We ran HSE06+D3 on CsMgAs (space group P4/nmm) and found that its ΔE_f is -0.84 eV/atom.
When Ti₂SnO₆ (space group P321) is calculated with r2SCAN meta-GGA, the ΔE_f is -2.81 eV/atom.
When RuSiTe (space group P2₁/c) is calculated with r2SCAN+rVV10, the ΔE_f is -0.22 eV/atom.
When Na₂C₁₂(BH₄) (space group P3m1) is calculated with r2SCAN+rVV10, the ΔE_f is -0.12 eV/atom.
We ran HSE06+D3 on PbBr₂ (space group Pca2₁) and found that its ΔE_f is -0.97 eV/atom. Measurements on PbBr2 (Pnma) find a formation enthalpy of -278.7 kJ/mol (standard enthalpy quoted from a thermochemical table).
When MnCo₂Sn₃ (space group Cmmm) is calculated with r2SCAN meta-GGA, the ΔE_f is -0.01 eV/atom.
When CuAlP₂Se₆ (space group R3) is calculated with vdW-DF3-opt2, the ΔE_f is -0.28 eV/atom.
We ran r2SCAN+rVV10 on Rb₁₆K₁₆NaO₈Cl₁₅ (space group P2) and found that its ΔE_f is -1.71 eV/atom.
When Cu₂₉Se₁₆ (space group P1) is calculated with r2SCAN meta-GGA, the ΔE_f is -0.14 eV/atom.
When Ba₂CuH₅ (space group Ama2) is calculated with r2SCAN+rVV10, the ΔE_f is -0.53 eV/atom.
When Sr₄CdCl₁₀ (space group I4/m) is calculated with r2SCAN+rVV10, the ΔE_f is -2.57 eV/atom.
We ran r2SCAN meta-GGA on AuAl (space group P21/c) and found that its ΔE_f is -0.35 eV/atom. In the lab, AuAl (phase not stated) shows a formation enthalpy of -77.4 kJ/mol, or -0.401 eV/atom (assumed ordered).
We ran r2SCAN+rVV10 on KMo₄C₁₄S₈ (space group P3) and found that its ΔE_f is -0.47 eV/atom.
When chalcopyrite BeCN₂ (space group I-42d) is calculated with r2SCAN meta-GGA, the ΔE_f is -0.47 eV/atom.
We ran OFR2 on Pd₉Pt₂Ge₂Te₄ (space group Fmm2) and found that its ΔE_f is -0.17 eV/atom.
When double perovskite Ba₂MnMoO₆ is calculated with r2SCAN+U, the ΔE_f is -2.66 eV/atom.
We ran r2SCAN meta-GGA on CoAsP (space group Pbca) and found that its ΔE_f is -0.39 eV/atom.
When La₂ZnNiO₆ (space group P2₁/c) is calculated with HSEsol, the ΔE_f is -2.46 eV/atom.
When Bi₂CrSiO₈ (space group P2₁/m) is calculated with r2SCAN meta-GGA, the ΔE_f is -1.94 eV/atom.
We ran r2SCAN+rVV10 on La₂Ti₃O₉ (space group C2/m) and found that its ΔE_f is -3.60 eV/atom.
We ran r2SCAN meta-GGA on Ba(O₂)₂ (space group P4₂/mnm) and found that its ΔE_f is -1.17 eV/atom.
We ran HSEsol on Ba₁₆Al₇TiGeSb₇S₄₀ (space group Cm) and found that its ΔE_f is -1.59 eV/atom.
When Li₃InV₂O₈ (space group P1) is calculated with r2SCAN meta-GGA, the ΔE_f is -2.38 eV/atom.
We ran r2SCAN+U on CuMgTi₂O₆ (space group P-1) and found that its ΔE_f is -2.75 eV/atom.